DFT results

At the r2SCAN level, Sn2Ge5Te7 in R-3m (-2% uniaxial strain along [0001]) shows a cell volume per atom of 27.9 Å³/atom. At the HSE06 level, tetragonal ordered Mg1.5Hg0.5Au in P4/mmm (constrained to the Mg3IrAu2 lattice) shows a density of states within about 0.2 eV of the Fermi energy of 0.217 states/eV per atom. At the HSEsol level, monoclinic Ce2Ru2Al2C in C2/m (-1.5% [100] uniaxial strain, lateral dimensions fixed) shows a total magnetic moment per atom of 0.29 Bohr magnetons per atom. At the r2SCAN+D3(BJ)-ATM+SOC level, triclinic C10H8Cl2F2N2Pt in P-1 (1.5 GPa) shows a cell volume per atom of 10.7 Å³/atom. In experiments on C10H8Cl2F2N2Pt (P-1) at ambient pressure, the volume is 11.95 Å³/atom (150 K, diffraction). According to LDA, monoclinic Ge6Si5C5 in Cm (remark: doubtful: it includes the strain energy of another functional's geometry) has an E_f of 0.48 eV atom⁻¹. According to SevenNet-l3i5 (machine-learned potential), trigonal Cd5CuO6 in P31m has an elastic modulus C44 of 17.02 GPa, a ν (Hill average) of 0.421, a speed of sound (longitudinal, polycrystalline) of 4.369 km/s, a polycrystalline transverse sound velocity of 1.616 km/s and a Debye temperature from elastic wave velocities of 215.9 K. At the r2SCAN level, Sc3GaAl4N8 in Cm (-1% biaxial strain in the (010) plane) (remark: doubtful) shows a harmonic average of the effective mass of holes over crystal directions of 4.085 mₑ. According to PET-MAD-S 1.6 (machine-learned potential), monoclinic Ti5Ir in C2/m has a G_H of 58.39 GPa, an isotropic Young's modulus in the Voigt–Reuss–Hill (VRH) scheme of 152.0 GPa, a ν (Hill average) of 0.301, a speed of sound (longitudinal, polycrystalline) of 5.307 km/s, a polycrystalline transverse sound velocity of 2.830 km/s and a Debye temperature from elastic wave velocities of 370.6 K. At the PET-OMat-S (machine-learned potential) level, trigonal NbMo2Se2Te4 in P3m1 (remark: doubtful: it includes the strain energy of another functional's geometry) shows an E_f of -0.46 eV atom⁻¹. According to PBEsol+D3(BJ), trigonal ordered Cs0.5K2.5P in P3m1 (constrained to the RbK5P2 lattice) has an electron band mass of 0.18 mₑ. At the HSE06+D3(BJ) level, C12H16CdN2O8 in C2/m (at 1.5 GPa) shows a calculated lowest direct band-gap energy E_dir of 4.894 eV. At the HSE06+D3 level, rhombohedral La2PbI2 in R-3m shows a cell volume per atom of 40.9 Å³/atom. According to HSE06, hexagonal ScCuPb in P6_3mc has a density of states within about 0.2 eV of the Fermi energy of 0.140 states/eV per atom. According to r2SCAN, orthorhombic CoNiSi2 in Pmc2_1 (biaxial ε_∥ = +1%, (001) plane) has a lattice parameter a of 3.149 angstrom, a lattice constant b of 5.832 angstrom, a c of 5.139 angstrom, a density of 6.116 g cm⁻³, a mean distance to the closest neighbouring atom of 2.264 angstrom and a minimum first-shell distance around Si of 2.250 angstrom. According to r2SCAN, triclinic AlPSSe3 in P1 (remark: doubtful) has a harmonic average of the effective mass of holes over crystal directions of 0.878 mₑ. According to rVV10, monoclinic Sb2AsS2 in C2/m (biaxial ε_∥ = +1.5%, (100) plane) has a strain energy per atom of 2.523 meV/atom and an average in-plane stress (σ_xx + σ_yy)/2 (tensile > 0) of 1.035 GPa. According to HSE06, tetragonal Sc3Cu2Li in P4/mmm has an E_f of -0.13 eV atom⁻¹. At the HSE06 level, Mg2Ni3Si Laves phase (-3% axial strain in the [0001] direction) shows a calculated band gap of 0.00 eV. At the LDA level, hexagonal U2Mn in P6/mmm shows a total magnetic moment per atom of 0.26 Bohr magnetons per atom. At the PET-OMat-S (machine-learned potential) level, cubic Zr (zirconium) in Fm-3m shows an elastic modulus C44 of 36.59 GPa, a ν (Hill average) of 0.355, a speed of sound (longitudinal, polycrystalline) of 4.265 km/s, a polycrystalline transverse sound velocity of 2.020 km/s and a Debye temperature from elastic wave velocities of 237.3 K. Experimentally, Zr (P63/mmc) has a Poisson's ratio of 0.35 (298 K, grade 702, commercial purity), a longitudinal speed of sound of 4.65 km/s (polycrystal, 293 K), a transverse speed of sound of 2.3 km/s and a Debye temperature of 290 K (calorimetric, limit T to 0 K). According to r2SCAN, orthorhombic Cd2HgO3 in Imm2 has a K_0 of 103 GPa. At the BLYP level, orthorhombic FeCo2Rh in Pnma (remark: doubtful: it includes the strain energy of another functional's geometry) shows a relative energy vs. the I-4m2 polymorph of 17.45 meV/atom. According to r2SCAN, rhombohedral TiCo3 in R-3m (constrained to the WCo3 lattice) (remark: doubtful) has a mean distance to the closest neighbouring atom of 2.466 angstrom and an avg. NN distance at the Ti site (12 neighbors) of 2.535 angstrom. According to r2SCAN, trigonal Ti3Si5C8 in P3m1 (biaxial ε_∥ = +1%, (11-20) plane) has a calculated band gap of 0.88 eV. At the PBEsol level, V2FeIr9 in P4/mmm (remark: not the ground state) shows a density of states within about 0.4 eV of the Fermi energy of 0.770 states/eV per atom, a spin polarization near the Fermi level of 3.72 %, a G_H of 219.4 GPa, an isotropic Young's modulus in the Voigt–Reuss–Hill (VRH) scheme of 541.9 GPa, an elastic modulus C11 of 555.2 GPa and an elastic modulus C12 of 234.1 GPa. According to PBEsol, monoclinic Na2Al2As3 in P2_1/c (biaxial ε_∥ = -2.4%, (010) plane) has a strain energy per atom of 6.537 meV/atom and an average in-plane stress (σ_xx + σ_yy)/2 (tensile > 0) of -1.953 GPa. According to HSE06, tetragonal Ru2RhCo4Ni in P4/mmm has a calculated band gap of 0.00 eV. At the vdW-DF3-opt1 level, H8P2ClF in F-43m shows an E_f of -0.37 eV atom⁻¹. According to r2SCAN, orthorhombic Ag6O2ClBr in Cmmm (remark: doubtful) has a lowest zone-center optical phonon frequency (negative if imaginary) of -54.15 cm-1. At the r2SCAN level, Ba2RuCdN in P4/mmm shows a cell volume per atom of 26.1 Å³/atom. According to LDA, tetragonal Mn2AlZn in P4/mmm has an E_f of 0.01 eV atom⁻¹. At the r2SCAN level, Zr2Hf2S7Se in Cm (at 8 GPa) shows a cell volume per atom of 20.8 Å³/atom.